Calculated properties

| compound | space group | case | theory | remark | result | expt. |
|---|---|---|---|---|---|---|
| ScNi2Sb | Fm-3m | (110) surface, 6.5 Å film | LDA | doubtful | density of states within about 0.2 eV of the Fermi energy 0.726 states/eV per atom | - |
| Ti3Sn | Pm-3m | Ce substituting for Ti, 1 in 24 | r2SCAN+SOC | - | density of states within about 0.4 eV of the Fermi energy 1.281 states/eV per atom | - |
| NiAgAl2 | P4/mmm | Fe substituting for Ni, 1 in 8 | LDA | - | density of states within about 0.4 eV of the Fermi energy 0.322 states/eV per atom; spin polarisation of the electronic states near the Fermi level -1.71 %; largest atomic spin magnetic moment 0.493 Bohr magnetons | - |
| rhombohedral NiAgAl3 | R3m | (11-20) slab, 5.7 Å thick layer | MACE-MPA-0 (machine-learned potential) | - | γ_surf 1.05 J/m^2 | - |
| monoclinic Ga2SeTe2 | Cc | - | PET-MAD-S 1.6 (machine-learned potential) | - | B0 27 GPa | Ga2SeTe2 (defect zincblende, periodic 2D vacancy structures, F-43m): bulk modulus = 45 GPa (powder, 300 K, high-pressure X-ray diffraction in diamond anvil cell) |
| monoclinic NaLiZnSe2 | C2/m | (001) slab, 7.9 Å thick layer | HSE | - | electron affinity (EA) 2.32 eV | - |
| hexagonal ZrNbRuC | P-6m2 | substitutional Ta on the Nb site (Ta_Nb), site fraction 1/8 | PBEsol+DMFT | - | max. long-lived d moment (PM state) 0.108 Bohr magnetons; max. instantaneous d moment 1.674 Bohr magnetons | - |
| MgCd3STe3 | R3m | - | r²SCAN | - | mh* (harmonic average over directions) 0.273 m₀ | - |
| NbPdSi | Pnma | (010) surface, 9.4 Å film | HSE | doubtful: it includes the strain energy of another functional's geometry | γ_surf 2.52 J/m^2 | - |
| trigonal VHfNbC3 | P3m1 | (11-20) slab, 9.4 Å thick layer | GGA-PBEsol | - | vacuum work function 3.83 eV | - |
| Cu3Sn | - | (0001) film, about 8 Å thick, with Sb for the outermost Sn | LDA | - | density of states within about 0.2 eV of the Fermi energy 0.374 states/eV per atom | - |
| orthorhombic In4AlP3As2 | Imm2 | neutral Al antisite on the P site (Al_P) (next to 4 In), vs. pure elements, 30 atoms/cell | PET-OMat-S (machine-learned potential) | - | defect formation enthalpy ΔHf 2.44 eV | - |
| NaCuF3 | Pnma | (001) surface, 10.7 Å film | r²SCAN | - | ionisation energy 6.51 eV | - |
| tetragonal BaSr2Zn | P4mm | (110) slab, 11.4 Å thick layer | HSE | doubtful: it includes the strain energy of another functional's geometry | γ_surf 0.40 J/m^2 | - |
| tetragonal WAl | P4/nmm | (100) slab, 13.0 Å thick layer | rev-vdW-DF2 | - | density of states within about 0.2 eV of the Fermi energy 0.546 states/eV per atom | - |
| tetragonal LaY5Al4 | P4/mmm | (110) slab, 5.0 Å thick layer | r²SCAN | doubtful | density of states within about 0.2 eV of the Fermi energy 0.886 states/eV per atom | - |